First-principles data

* W<sub>2</sub>RuAl<sub>5</sub> [#123], +3.38% [100]/[001] shear strain: r2SCAN density of states within about 0.2 eV of the Fermi level 0.531 states/eV per atom
* Ca<sub>6</sub>N<sub>2</sub>SbAs [#225], (110)-plane biaxial strain: -1.2%: PBE volume 22.0 Å³/atom
* ordered W<sub>0.5</sub>Mo<sub>0.5</sub>O<sub>3</sub>, two-dimensional crystal, uniaxial strain ε<sub>xx</sub> = +1%, x ∥ shortest lattice vector: revTPSS hole mass (harmonic mean over directions) 1.186 m_e
* CoNi<sub>2</sub>Si<sub>6</sub> [#164]: revPBE density of states within about 0.2 eV of the Fermi level 0.167 states/eV per atom
* face-centered cubic molybdenum: rVV10 volume 16.4 Å³/atom; vs experiment: Mo (Im-3m): volume = 15.57 Å³/atom (diffraction)
* SnSSe, two-dimensional crystal: PW91 (remark: doubtful) electron affinity 5.08 eV
* In<sub>4</sub>Ga<sub>2</sub>P<sub>3</sub>Sb<sub>3</sub> [#8], (001)-plane biaxial strain: +0.8%: PBEsol energy relative to the unstrained cell 0.948 meV/atom, mean in-plane stress, positive in tension 0.717 GPa
* Cs<sub>2</sub>TiGe<sub>3</sub>O<sub>9</sub> [#176], (0001)-plane biaxial strain: +0.75%: PBE calculated band gap 2.96 eV
* Ba3SrHf2O8 [Amm2]: r2SCAN mean electron effective mass 0.55 m_e
* ordered Hf<sub>0.5</sub>Ti<sub>0.5</sub>S<sub>2</sub> [#164], (0001)-plane biaxial strain: +1%: PBE+D3(BJ) lattice constant a 3.534 Å, lattice constant c 11.22 Å, density 4.850 g/cm³, mean distance to the nearest neighbour 2.489 Å, shortest distance from S to its first shell of neighbours 2.450 Å, longest distance from S to its first shell of neighbours 2.527 Å
* Zn3SeTe2 [P3m1]: PET-OMAD-S+D3(BJ) (machine-learned potential) (remark: without LO-TO splitting) highest zone-center phonon frequency 234 cm-1
* ordered Ba<sub>0.5</sub>Sr<sub>0.5</sub>NbO<sub>3</sub> [#123], at 5 gigapascals: LDA density of states within about 0.2 eV of the Fermi level 0.245 states/eV per atom